## erbium orthoniobate (ErNbO4) in I-4m2, +1.5% biaxial strain parallel to (001)
GGA-PBEsol results
mean atomic volume: 15 Å³/atom

## ordered In$_{0.5}$Al$_{0.5}$N in No. 156, +1% strain applied along the [0001] axis
PET-OMat-S (machine-learned potential) results
mean atomic volume: 13 Å³/atom

## TiCoSi in No. 62
WC results
mean atomic volume: 13 Å³/atom

## ordered Ru$_2$Ge$_{0.5}$Si$_{0.5}$ in No. 187
GGA-PBE results
remark: doubtful
mean atomic volume: 14 Å³/atom

## Sc$_2$AlSb$_3$ in No. 187
GGA-PBEsol results
mean atomic volume: 24 Å³/atom

## Mo in No. 194
AM05 results
mean atomic volume: 16 Å³/atom
observed: Mo (Im-3m): volume = 15.57 Å³/atom (diffraction)

## ordered ZnS$_{0.5}$Se$_{0.25}$Te$_{0.25}$ in No. 156, 10% unlike-species pairs, P3m1 ordering
PET-OMat-S (machine-learned potential) results
mean atomic volume: 23 Å³/atom

## BC8 Si
r²SCAN results
mean atomic volume: 18 Å³/atom
observed: volume = 18.26 Å³/atom (diffraction)

## A15 V$_3$Pt
SevenNet-0 (machine-learned potential) results
mean atomic volume: 14 Å³/atom
observed: volume = 13.89 Å³/atom (diffraction)

## Mg2CdZnSe4 in Pm
PET-OMat-S (machine-learned potential) results
mean atomic volume: 27 Å³/atom

## ordered Cd$_{0.625}$Zn$_{0.375}$S in No. 8
MACE-MPA-0+D3(BJ) (machine-learned potential) results
mean atomic volume: 23 Å³/atom

## SiGe in P21
r²SCAN results
mean atomic volume: 20 Å³/atom

## cubic BaMnO$_3$
GGA-PBE results
mean atomic volume: 12 Å³/atom
observed: BaMnO3 (P63/mmc): volume = 13.03 Å³/atom (diffraction)

## VTa$_2$NbS$_8$ in No. 47
GGA-PBEsol results
mean atomic volume: 19 Å³/atom

## Ge$_3$N$_4$ in No. 220, -2.25% isotropic strain within the (110) plane
GGA-PBE results
mean atomic volume: 11 Å³/atom

## HfPt$_6$Si$_6$ in No. 191, at a pressure of 10 GPa
SCAN results
mean atomic volume: 14 Å³/atom

## VSnS$_3$Se in No. 156
PBE+D3(BJ) results
mean atomic volume: 20 Å³/atom

## ordered Hg$_{0.8}$Zn$_{0.2}$Se in No. 160, -0.5% isotropic strain within the (0001) plane
BLYP results
mean atomic volume: 30 Å³/atom

## Li2PdI6 in I4/mmm, tetragonal
MACE-MPA-0 (machine-learned potential) results
remark: doubtful: it relaxed to a cell whose proportions differ from the given one's by over 8%
mean atomic volume: 36 Å³/atom

## ordered Zr$_{0.5}$Ti$_{0.5}$Ge$_{0.5}$Si$_{1.5}$ in No. 5, -1% isotropic strain within the (001) plane
SevenNet-0 (machine-learned potential) results
mean atomic volume: 16 Å³/atom

## SiC in No. 119
GFN1-xTB (tight binding) results
mean atomic volume: 12 Å³/atom
observed: SiC (R3m): volume = 10.36 Å³/atom (diffraction)

## ZnSnF6 in Pm, -3% biaxial strain in the (100) plane
GGA-PBE results
mean atomic volume: 13 Å³/atom
observed: unstrained ZnSnF6 (R-3): volume = 13.55 Å³/atom (diffraction)

## VSnPtSe$_6$ in No. 156, -1% isotropic strain within the (0001) plane
rev-vdW-DF2 results
mean atomic volume: 22 Å³/atom

## PtPdNi$_2$Ge$_4$ in No. 6, -1% isotropic strain within the (001) plane
r²SCAN results
mean atomic volume: 15 Å³/atom